Simulation summary

Within rev-vdW-DF2, MgBe$_2$Br$_6$ (C2/m) is found to have an atomic volume of 24.6 Å3/atom.
TlWB$_3$O$_8$ (P1) was studied in DFT (PBEsol), where its atomic volume equals 15.0 Å3/atom.
Within r2SCAN meta-GGA, Co$_3$Cu$_2$Be$_3$Si (I4mm) is found to have an atomic volume of 9.4 Å3/atom.
LiNbPtZn (F$\bar{4}$3m) was studied in r2SCAN meta-GGA, where its atomic volume equals 14.5 Å3/atom.
Within HSE06 hybrid DFT, KBeB2N3 (Cmcm) is found to have an atomic volume of 13.2 Å3/atom.
Within r2SCAN meta-GGA, HfGaAlSi (I$\bar{4}$m2) is found to have an atomic volume of 16.1 Å3/atom.
Within r2SCAN meta-GGA, V$_2$PN (P6$_3$/mmc) is found to have an atomic volume of 11.0 Å3/atom.
TlLaSe$_2$ (Fd$\bar{3}$m) was studied in r²SCAN+rVV10, where its atomic volume equals 31.5 Å3/atom.
Within r²SCAN+D4, AuIrTe$_4$ (P$\bar{3}$m1) is found to have an atomic volume of 25.0 Å3/atom.
Within r²SCAN+D3, Si3H (P-3m1) is found to have an atomic volume of 17.9 Å3/atom.
Within r²SCAN+rVV10, Y$_2$BiThO$_4$ (P4/mmm) is found to have an atomic volume of 18.0 Å3/atom.
NaTaKr$_2$F$_6$ (Fm$\bar{3}$m) was studied in r²SCAN+rVV10, where its atomic volume equals 17.6 Å3/atom.
Within r²SCAN+rVV10, Tl$_3$LaCu$_2$S$_4$ (C2/m) is found to have an atomic volume of 24.6 Å3/atom.
Within DFT (PBE), Ti$_3$AlN (P6$_3$/mmc) is found to have an atomic volume of 14.2 Å3/atom.
Within HSE06 hybrid DFT, SrSc$_2$S$_4$ (Cmcm) is found to have an atomic volume of 21.6 Å3/atom. When SrSc2S4 (Pnma) is measured, the volume is 21.44 Å³/atom (diffraction).
Within r²SCAN+rVV10, CsSeO3 (Cc) is found to have an atomic volume of 21.4 Å3/atom.
LiBiO$_2$ (Ibam) was studied in r2SCAN meta-GGA, where its atomic volume equals 14.3 Å3/atom. As measured, it has a volume of 14.51 Å³/atom (diffraction).
RaVS3 (P63/mmc) was studied in r2SCAN meta-GGA, where its atomic volume equals 23.4 Å3/atom.
Within r2SCAN meta-GGA, Ti3In5 (Cmmm) is found to have an atomic volume of 20.4 Å3/atom.
PtGaSi (F$\bar{4}$3m) was studied in r2SCAN meta-GGA, where its atomic volume equals 16.6 Å3/atom.
CsTc$_2$As$_2$ (I4/mmm) was studied in r2SCAN meta-GGA, where its atomic volume equals 24.0 Å3/atom.
Within r2SCAN meta-GGA, Rb$_2$TlGe$_3$F$_9$ (P3c1) is found to have an atomic volume of 20.2 Å3/atom.
Within DFT (PBE), Ti$_2$Ni$_2$B$_3$C$_2$ (I4/mmm) is found to have an atomic volume of 9.8 Å3/atom.
Within r2SCAN meta-GGA, IrP2 (Pa-3) is found to have an atomic volume of 15.4 Å3/atom.
PbCd(CO$_3$)$_2$ (R$\bar{3}$) was studied in r2SCAN meta-GGA, where its atomic volume equals 13.1 Å3/atom.
Within r2SCAN meta-GGA, ThHg$_2$ (P6/mmm) is found to have an atomic volume of 25.1 Å3/atom. Experiment gives ThHg2 (P63/mmc) a volume of 24.96 Å³/atom (diffraction).
PdPtSn$_4$ (P4/mmm) was studied in r2SCAN meta-GGA, where its atomic volume equals 22.6 Å3/atom.
Li$_2$Mg$_2$O(O$_2$)$_2$ (P$\bar{3}$m1) was studied in r²SCAN+rVV10, where its atomic volume equals 9.2 Å3/atom.
Within HSE06 hybrid DFT, YInO$_3$ (yttrium indium oxide) (R$\bar{3}$) is found to have an atomic volume of 13.6 Å3/atom. When YInO3 (P63cm) is measured, the volume is 13.86 Å³/atom (diffraction).
Mg$_2$RhSb (Fm$\bar{3}$m) was studied in r2SCAN meta-GGA, where its atomic volume equals 18.3 Å3/atom.
Within r2SCAN meta-GGA, Na4MoO5 (I4) is found to have an atomic volume of 12.4 Å3/atom. In experiments on Na4MoO5 (P-1), the volume is 12.72 Å³/atom (diffraction).
LiHgB3O6 (P21/c) was studied in HSE06 hybrid DFT, where its atomic volume equals 11.7 Å3/atom.